First-principles data

formula & space group & case & method & remark & result & experiment \\
\hline
Mg7Zn & P3m1 & neutral Zn vacancy, 72-atom cell & PBEsol & - & N(E) within ~0.4 eV of E$_{F}$ 0.367 states/eV per atom & - \\
Zr$_{2}$IrP & P2$_{1}$/m, No. 11 & - & PBEsol & - & lowest optical phonon frequency at Γ (imaginary shown as negative) 89.80 cm⁻¹ & - \\
K5PtAuO2 & P4/mmm & - & MACE-MPA-0 (machine-learned potential) & - & B$_{0}$ 20 GPa & - \\
KFeGaH$_{6}$ & C2, No. 5 & - & r2SCAN & doubtful & c-axis lattice parameter 5.880 Å; average distance between Ga and its 6 nearest neighbours 1.836 Å & - \\
ZrCuAl & Imma & - & r2SCAN & - & cell parameter a 5.114 Å; unit cell dimension b 5.244 Å; c-axis lattice parameter 7.238 Å & - \\
Mg$_{3}$Cd$_{4}$ZnO$_{8}$ & Pmm2, No. 25 & neutral $\mathrm{V_{Mg}}$ (site 2 of 2), cell size N$_{atoms}$ = 32 & r2SCAN & - & average outward movement of the atoms coordinating the defect site 0.202 Å; displacement d$_{max}$ of the most displaced host atom 0.329 Å & - \\
Ti4Fe5Al & P4/mmm & - & PBEsol & - & formation enthalpy -0.48 eV per atom & - \\
Bi2S2Se & - & Br substituting for Se in a sheet, 1 in 7 & rMS-RPBEl & - & calculated widest DOS gap near the Fermi level E$_{F}$ 1.178 eV; calculated electronic gap between occupied and empty levels 0.000 eV & - \\
AuAg$_{2}$Sn & P4/mmm, No. 123 & $\mathrm{In_{Sn}}$, 1 in every 8 substituted & PBEsol & - & substitutional energy -0.15 eV & - \\
Sb4SeTe5 & Imm2 & - & PBEsol & - & formation enthalpy -0.01 eV per atom & - \\
Cu2CdSiSSe3 & Cm & - & r2SCAN & - & formation enthalpy -0.52 eV per atom & - \\
delafossite ScCuO2 & R-3m & B substituting for Cu, 1 in 13 & HSE06 & - & calculated widest DOS gap near the Fermi level E$_{F}$ 3.486 eV; calculated electronic gap between occupied and empty levels 0.000 eV & undoped ScCuO2 (3-layer polytype, R-3m): optical gap 3.88 eV (powder, UV-vis absorption spectra) \\
aluminum monotelluride & C2/m, No. 12 & - & LDA & - & calculated band gap 0.77 eV & - \\
Mg2Zn5O7 & R-3m & - & r2SCAN & - & cell parameter a 3.010 Å; c-axis lattice parameter 51.52 Å & - \\
VNi$_{5}$As & P4/mmm, No. 123 & - & r2SCAN & - & cell parameter a 3.562 Å; c-axis lattice parameter 6.603 Å; mass per unit volume 8.311 g cm⁻³; avg. NN distance r$_{NN}$ 2.398 Å; average distance between As and its 8 nearest neighbours 2.355 Å & - \\
Ti$_{2}$WNb$_{2}$C$_{5}$ & R3m, No. 160 & neutral $\mathrm{V_{Ti}}$ (site 2 of 2), relative to the pure elements, supercell of 40 atoms & TM & doubtful: it includes the strain energy of another functional's geometry & formation energy 7.11 eV & - \\
L12 FePd$_{3}$ & - & $\mathrm{Ru_{Pd}}$, 1 in every 24 substituted & r2SCAN & doubtful: it includes the strain energy of another functional's geometry & substitutional energy 1.01 eV & - \\
Zn$_{2}$CdHg$_{4}$STe$_{6}$ & Cm, No. 8 & - & PET-MAD-S 1.6 (machine-learned potential) & - & isotropic aggregate V$_{S}$ 1.528 km s⁻¹; Debye temperature (elastic) 161.2 K & - \\
Cs$_{2}$SnBrI$_{3}$ & Immm, No. 71 & (100) surface, t$_{film}$ = 5.8 Å & PBEsol & - & ionization energy 4.72 eV & - \\
Rh$_{2}$PdSn & I4/mmm, No. 139 & (100) surface, t$_{film}$ = 6.1 Å & r2SCAN+rVV10 & - & work function Φ 4.83 eV & - \\
Ti$_{3}$Pt$_{2}$NiGe$_{3}$ & Imm2, No. 44 & - & PBEsol+DMFT & - & calculated band gap 0.66 eV & - \\
Cs2NaTiCl6 & Fm-3m & - & PET-OMat-S (machine-learned potential) & - & lowest optical phonon frequency at Γ (imaginary shown as negative) 44.08 cm⁻¹ & - \\
TiMoS4 & P-6m2 & Nb substituting for Ti, 25% Nb & r2SCAN+D3(BJ) & - & cell parameter a 3.243 Å; c-axis lattice parameter 12.18 Å; average nearest-neighbor distance at the 6-coordinate dopant site 2.433 Å; relative change in mean atomic volume 0.382 % & - \\
GaAl$_{5}$P$_{6}$ & R3, No. 146 & neutral $\mathrm{V_{Al}}$ (site 2 of 3), relative to the pure elements, supercell of 48 atoms & PET-OMat-S (machine-learned potential) & - & formation energy 5.04 eV & - \\